ordered BiSbS0.5Te2.5 in P-1, no. 2, neutral S-on-Sb antisite defect, 30-atom cell by LDA (remark: doubtful: the moment doesn't fit the electron count, so bands are partly filled on this k-mesh) => net spin magnetization integrated over the cell 0.714 μ_B, highest spin moment of any atom 0.267 μ_B
zirconium titanium hydride (ZrTi2H3) in Ama2, no. 40, neutral Ti-on-Zr antisite defect, 24-atom cell by rSCAN => density of electronic states g(E) within roughly 0.4 eV on either side of the Fermi level 0.586 states/eV per atom
PbSnSSe in P3m1, Cl substituting for Se, 1 in 9 by LDA (remark: doubtful: it includes the strain energy of another functional's geometry) => substitutional energy -0.9 eV
strontium copper antimonide (SrCu2Sb2) in P4/nmm, no. 129 by r2SCAN => a-axis lattice constant 4.563 Å, c-axis length 10.79 Å; vs experiment: a = 4.516, c = 10.901 Å (CaBe2Ge2-type tetragonal, 300 K, powder XRD)
ordered Hf0.5Zr0.5O2, thin film exposing the (010) face, about 10 Å thick (on the ordered crystal's own axes), with S for the outermost O by HSE06@PBE => calculated minimum direct energy gap 3.828 eV
ZrGeSb(100) surface in P4/nmm, no. 129, 7.6 Å film by SevenNet-0 (machine-learned potential) => E_surf 1.1 J/m²
WRuO4 in Cmmm, (010) surface, 6.8 Å film by PBEsol => ⟨d_NN⟩ 1.942 Å, extent of the slab's atomic coordinates along the surface normal 6.266 Å, min. internuclear distance 1.937 Å
ordered In0.5Ga0.5Se0.75Te0.25 in P3m1, no. 156, Cd-for-Ga substitution (next to 1 In and 3 Se), 1 in 8 by PBE+D3(BJ) (remark: doubtful: the moment doesn't fit the electron count, so bands are partly filled on this k-mesh) => calculated E_LUMO − E_HOMO 0.000 eV
TiGeSi2N4O2 in P1 by PBE => mean nearest-neighbour (NN) distance of titanium for a coordination number of 4 1.890 Å
BAlN2 in Pmn21, (100) surface, 9.9 Å film by PBEsol => ⟨d_NN⟩ 1.612 Å, extent of the slab's atomic coordinates along the surface normal 8.847 Å, min. internuclear distance 1.429 Å
intermetallic RhCo2(001) surface in Immm, no. 71, 11.5 Å film by PBEsol => E_surf 2.7 J/m²
Sb2OS2, 2D form by SCAN => calculated band gap 2.2 eV